Computed values

Calculations on Cd4Se3S (P-43m) with Stillinger-Weber (force field) (remark: without LO-TO splitting) yield a top zone-centre optical mode of 344 1/cm.
With MACE-MPA-0+D3(BJ) (machine-learned potential), we obtain for In2CuAuO4 (C2/m) (remark: without LO-TO splitting) a top zone-centre optical mode of 575 1/cm.
Calculations on InP (indium(III) phosphide) (P63mc) (in the unit cell of InAs) with PET-OMat-S+D3(BJ) (machine-learned potential) (remark: without LO-TO splitting) yield a top zone-centre optical mode of 280 1/cm. Measurements on unstrained InP (zincblende, F-43m) find a highest zone-centre phonon of 308.2 cm⁻¹ (4.2 K, quoted from earlier work).
Calculations on HgLi3 (Fm-3m) with PET-OMat-S (machine-learned potential) (remark: without LO-TO splitting) yield a top zone-centre optical mode of 348 1/cm.
Calculations on HgMgS2 (R3m) with MACE-MPA-0 (machine-learned potential) (remark: without LO-TO splitting) yield a top zone-centre optical mode of 312 1/cm.
Calculations on Ga2Al2PSb3 (P-4m2) (on the lattice of Ga2Al2AsSb3) with MACE-MPA-0 (machine-learned potential) (remark: without LO-TO splitting) yield a top zone-centre optical mode of 301 1/cm.
With PET-OMat-S (machine-learned potential), we obtain for ReW2Nb (P4mm) (remark: without LO-TO splitting) a top zone-centre optical mode of 244 1/cm.
With PET-MAD-S 1.6 (machine-learned potential), we obtain for Cd2PbF6 (I4/mmm) (remark: without LO-TO splitting) a top zone-centre optical mode of 382 1/cm.
With GFN1-xTB (tight binding), we obtain for Ge9Sn (Imm2) (remark: without LO-TO splitting) a top zone-centre optical mode of 238 1/cm.
With DFT-PBE, we obtain for HgSiNP (P3m1) (-0.75% axial strain in the [11-20] direction) (remark: without LO-TO splitting) a top zone-centre optical mode of 915 1/cm.
Calculations on rock-salt indium(III) nitride (Fm-3m) ((001) in-plane biaxial strain of -2.25%) with GFN1-xTB (tight binding) (remark: without LO-TO splitting) yield a top zone-centre optical mode of 300 1/cm. Experiment gives InN (F-43m) a highest zone-centre phonon of 457 cm⁻¹ (film, Raman scattering).
With DFT-PBEsol, we obtain for CrHfN2 (P-6m2) (in the unit cell of HfTiN2) (remark: without LO-TO splitting) a top zone-centre optical mode of 605 1/cm.